DFT results

formula; space group; system; lab value; theory; calculated band gap [eV]
LaY3Fe4C4; I4mm; -; -; vdW-DF3-opt1; 0.00
NaLiCdO2; P3m1, No. 156; +1.5% biaxial strain in the (11-20) plane; -; r²SCAN+D4; 1.42
ZrCoCuZn; F-43m, No. 216; -; -; HSE; 0.00
6H-SiC; -; +2.4% biaxial strain in the (0001) plane; unstrained SiC (6H, P63mc): band gap = 3.0 eV (UV-Vis-NIR transmission); GLLB-SC; 3.23
Zr4STe7; P3m1; -; -; HSE; 0.00
ScTaO4; Cmc21, No. 36; -; -; r²SCAN; 4.15
GaSb; P42/mnm; -; GaSb (zinc blende, F-43m): band gap = 0.81 eV (0 K, temperature-dependent photoluminescence); HSE; 0.70
rutile SnO2; -; +2.4% uniaxial strain along [100]; unstrained SnO2 (P42/mnm): band gap = 3.5 eV (approximate); DSH; 4.06
PtRu3; Pm-3m; on the lattice of PtCu3; -; HSE; 0.00
ordered NbS0.75Se1.25; P3m1, No. 156; -2.4% uniaxial strain along [1-100]; -; HISS; 0.00
Mg2Sc2Cu; I4/mmm, No. 139; -1.5% uniaxial strain along [100]; -; HSE03; 0.00
ferroelectric LiNbO3; R3c, No. 161; +1.2% uniaxial strain along [0001]; unstrained LiNbO3 (trigonal, R3c): band gap = 4.0 eV; DFT-LDA; 3.53